DFT results

* triclinic Ga2Al2PSb3 (P1, triclinic), P1 ordered phase, 42% dissimilar pairs: r2SCAN hole mass (harmonic mean over directions) 0.172 m_e, energy relative to the C2 order 10.01 meV/atom
* NbSn2S5Se (P3m1): rev-vdW-DF2 computed band gap 0.00 eV
* hexagonal ErV2 (P6/mmm, hexagonal): r2SCAN formation energy 0.37 eV/atom
* monoclinic Co3CuNi4 (Cm, monoclinic), -1.5% (001) biaxial strain: MACE-MPA-0 (machine-learned potential) volume 10.8 Å³/atom
* tetragonal RePd5Pb (P4/mmm, tetragonal): PBEsol density of states within about 0.2 eV of the Fermi level 0.949 states/eV per atom
* cubic Ge6SiO8 (F-43m, cubic): HSE06 computed smallest direct gap 3.686 eV
* rhombohedral V2Mn3CoPb2 (R3m, rhombohedral): SG4 volume 13.6 Å³/atom
* C9H6CrO3 (P21/m), at 2 GPa: HSE06+D3 computed smallest direct gap 4.333 eV
* Mo2RhCo5 (Amm2): r2SCAN net magnetic moment 0.49 μB/atom
* tetragonal CsAuSe2 (P4/mbm, tetragonal), under 1.5 GPa: r2SCAN mean electron effective mass 0.53 m_e
* B20 CoGe (P213): PET-OMat-S (machine-learned potential) formation energy -0.21 eV/atom
* PtCo2CuAl4 (R-3m), on the lattice of NiCo2CuAl4: PBEsol density of states within about 0.2 eV of the Fermi level 0.301 states/eV per atom
* orthorhombic VMn (Imma, orthorhombic): r2SCAN bulk modulus 255 GPa
* monoclinic CsPbCoH6 (Cm, monoclinic): r2SCAN (remark: doubtful) mean electron effective mass 1.06 m_e
* tetragonal AgCu8 (I4/mmm, tetragonal): MACE-MPA-0 (machine-learned potential) formation energy 0.04 eV/atom
* tetragonal perovskite KNbO3: PBEsol volume 12.8 Å³/atom; vs expt.: volume 12.98 Å³/atom (diffraction)
* rhombohedral B7As3Bi4 (R3m, rhombohedral): PBEsol density of states within about 0.4 eV of the Fermi level 0.050 states/eV per atom
* RhAg3Pd2 (P4/mmm): PBEsol+DMFT largest lasting moment of a d shell in the paramagnet 0.420 μB, largest instantaneous moment of a d shell 1.277 μB, mass enhancement of the quasiparticles 1.422
* rhombohedral CaPd4O8 (R-3m, rhombohedral), -3% (0001) biaxial strain: MACE-MPA-0 (machine-learned potential) volume 13.9 Å³/atom
* tetragonal In5Al2Sb7 (I-4m2, tetragonal): HSE06 computed band gap 0.70 eV
* 1T-TiTe2, +0.5% axial strain in the [11-20] direction: HSE06+D3(BJ) computed band gap 0.00 eV; vs expt.: unstrained TiTe2 (P-3m1): band gap 0 eV (metallic, no gap)
* tetragonal Mn2Pd3 (I4/mmm, tetragonal), parallel magnetic moments: LDA net magnetic moment 1.76 μB/atom
* tetragonal HgBr (I4/mmm, tetragonal): r2SCAN+D3(BJ) volume 30.4 Å³/atom; vs expt.: volume 30.00 Å³/atom (diffraction)
* orthorhombic La2Mn4RhB4 (Fmmm, orthorhombic): LDA net magnetic moment 0.46 μB/atom